Calculated properties

## ordered Hf0.25Ti0.75O2 (Cm)
HSEsol results
calculated bandgap energy: 4.39 eV

## RuWN2 (R-3m), on the lattice of TiWN2
r²SCAN results
average DOS within approximately ±0.2 eV of the Fermi level: 0.934 states/eV per atom
average Fermi velocity: 3.187 10⁵ m/s

## Pt3TeSe5 (P3m1), +1.5% biaxial strain in the (0001) plane
PBE+D3(BJ) results
unit-cell parameter a: 3.880 Å
c: 14.22 Å
density: 9.920 g/cc
average nearest-neighbour interatomic distance: 2.567 Å
shortest Pt–neighbor distance in the first coordination shell: 2.551 Å
longest Pt bond length in the first coordination shell: 2.636 Å

## VCr3C4 (Pmmm)
PBE+rVV10L results
net magnetization: 0.42 μ_B/atom

## ordered Mg0.25Cd0.75Te (Cc)
PBEsol results
ΔH_f: -0.48 eV/atom

## Co2NiSi6 (P-3m1)
r²SCAN results
average DOS within approximately ±0.2 eV of the Fermi level: 0.212 states/eV per atom

## Sn5MgO6 (P4mm)
HSE06@PBE results
calculated bandgap energy: 0.90 eV

## ordered Mg0.25Zn0.75O (R3m)
PBE results
calculated E_g (direct): 1.191 eV
experimental value: Mg0.25Zn0.75O (alloy, wurtzite, P63mc): band gap = 3.8 eV (film, 300 K, optical absorption)

## Sn2PbSi5 (Cmm2), -2% biaxial strain in the (001) plane
PBEsol results
average DOS within approximately ±0.2 eV of the Fermi level: 0.124 states/eV per atom
strain-induced change in total energy: 6.712 meV atom⁻¹
mean in-plane stress σ_∥ (positive = tensile): -2.058 GPa

## W4S3Se4Te (Cm), +1.6% uniaxial strain along [010]
rev-vdW-DF2 results
calculated bandgap energy: 0.83 eV

## wurtzite GaSb (P6_3mc)
PBEsol results
average volume per atom: 29.1 Å³/atom

## Cu3S2Se (P-6m2)
PBEsol results
average volume per atom: 17.3 Å³/atom

## AuCs (Pm-3m)
PET-OMAD-S (machine-learned potential) results
longitudinal sound velocity v_l (polycrystalline): 1.860 km/s
transverse elastic wave velocity in the polycrystal: 1.044 km/s
θ_D from the mean sound velocity: 104.8 K
experimental value: Debye temperature = 72 K (CsCl type, 4.2 K, from recoil-free fraction relative to metallic Au, at 1 bar, 197Au Mössbauer spectroscopy)

## TiTa (Cmmm)
r²SCAN+D3(BJ) results
N(E_F): 1.672 states/eV per atom
average Fermi velocity: 3.667 10⁵ m/s

## B1 ZrN
rev-vdW-DF2 results
average DOS within approximately ±0.2 eV of the Fermi level: 0.331 states/eV per atom
average Fermi velocity: 10.27 10⁵ m/s

## MnFePtNi (Pmmm), -2.4% biaxial strain in the (001) plane, other dimensions held
MACE-MPA-0 (machine-learned potential) results
strain-induced change in total energy: 17.96 meV atom⁻¹
mean in-plane stress σ_∥ (positive = tensile): -9.582 GPa

## Ta2NbSi6 (C222), -1.6% biaxial strain in the (100) plane
PBE results
unit-cell parameter a: 4.843 Å
unit cell dimension b: 8.202 Å
c: 6.501 Å
density: 8.017 g/cc
average nearest-neighbour interatomic distance: 2.551 Å
shortest Si–neighbor distance in the first coordination shell: 2.534 Å

## BaSb2O6 (P-31m), -3.6% biaxial strain in the (11-20) plane
PBEsol results
remark: without LO-TO splitting
maximum zone-center phonon frequency (no LO-TO splitting): 669 cm-1

## BaSnGe3O9 (P-6c2), at 16 GPa
SCAN results
m_h* (harmonic average over directions): 3.140 mₑ

## ordered MnPS1.5Se1.5 (Cm), -1.5% biaxial strain in the (001) plane
PBE0 results
largest single-site spin moment (m_max): 4.430 μ_B
experimental value: unstrained MnPS1.5Se1.5 (alloy, layered rhombohedral, MnPSe3 type, R-3): ordered moment = 4.37 μB (for Mn, 15 K, neutron magnetic PDF)

## zinc-blende AlP, on the lattice of GaP
GW (G₀W₀@LDA) results
calculated bandgap energy: 2.36 eV
experimental value: unstrained AlP (zincblende, F-43m): band gap = 2.45 eV (298 K, indirect)

## BaCaNb2O6 (P4/mmm), -4.5% biaxial strain in the (001) plane
revPBE results
average volume per atom: 12.9 Å³/atom

## CoPt2Al2 (Imm2)
MACE-MPA-0 (machine-learned potential) results
min. optical phonon freq. at Γ (imag. as negative): 73.94 cm-1

## Sr2HfSnO6 (C2/m)
SevenNet-0+D3(BJ) (machine-learned potential) results
K_0: 153 GPa

## WVSeTe3 (P3m1), on the lattice of WMoSeTe3
rev-vdW-DF2 results
net magnetization: 0.13 μ_B/atom

## ordered Ta0.5Nb0.5N (P3m1), at 10 GPa
PBEsol results
average volume per atom: 12.3 Å³/atom

## Sb2Te3 (R-3m)
PET-OMAD-S+D3(BJ) (machine-learned potential) results
remark: without LO-TO splitting
maximum zone-center phonon frequency (no LO-TO splitting): 163 cm-1
experimental value: highest zone-centre phonon = 165 cm⁻¹ (rhombohedral, Raman spectroscopy)

## Ba2Bi2O5 (P2_1/c), +2.4% biaxial strain in the (001) plane
PBE results
calculated bandgap energy: 2.05 eV

## Pb2ZrTiO6 (P4/mmm)
PBE results
calculated bandgap energy: 1.67 eV

## InAl3O6 (R3), +2.4% biaxial strain in the (0001) plane, other dimensions held
PBE results
m_e*: 0.33 mₑ

## Mn6RuPdN2 (P4/mmm), -0.75% biaxial strain in the (001) plane
PBE results
remark: doubtful
average DOS within approximately ±0.2 eV of the Fermi level: 0.722 states/eV per atom
spin polarization around the Fermi energy: 13.18 %
largest single-site spin moment (m_max): 2.898 μ_B
strain-induced change in total energy: 1.354 meV atom⁻¹
mean in-plane stress σ_∥ (positive = tensile): -2.256 GPa

## Ru2Co (Fmmm)
LDA (VWN) results
net magnetization: 0.76 μ_B/atom